Calculated properties

* Cs2AgNbSe4 [Fddd]: r2SCAN+rVV10 atomic volume 34.5 Å³ per atom [measured: volume 34.89 Å³/atom (diffraction)]
* Mn<sub>2</sub>Ge<sub>3</sub>O<sub>8</sub> [P4<sub>3</sub>32]: r2SCAN+U+rVV10 atomic volume 11.2 Å³ per atom
* LaCrN3 [C2/c]: DFT (r2SCAN) atomic volume 14.8 Å³ per atom
* LaNi2As2 [P4/nmm]: DFT (r2SCAN) atomic volume 17.0 Å³ per atom
* CsC<sub>8</sub>P [Pnma]: r2SCAN+rVV10 atomic volume 14.9 Å³ per atom
* FeMn<sub>2</sub>Si [F-43m]: DFT (r2SCAN) atomic volume 11.3 Å³ per atom
* HfRbOF<sub>3</sub> [P-3m1]: hybrid DFT (HSE06) atomic volume 14.8 Å³ per atom
* TiGeTeSe<sub>2</sub> [Pnma]: r2SCAN+D4 atomic volume 25.7 Å³ per atom
* OsP<sub>3</sub> [P-1]: DFT (r2SCAN) atomic volume 15.4 Å³ per atom
* CsSi<sub>2</sub>BO<sub>6</sub> [Cc]: DFT (r2SCAN) atomic volume 16.0 Å³ per atom [measured: CsSi2BO6 (I41/acd): volume 13.66 Å³/atom (diffraction)]
* lithium trifluoroberyllate [P2<sub>1</sub>/c]: r2SCAN0 atomic volume 9.1 Å³ per atom
* TiRaO<sub>3</sub> [Cmc2<sub>1</sub>]: DFT (r2SCAN) atomic volume 19.5 Å³ per atom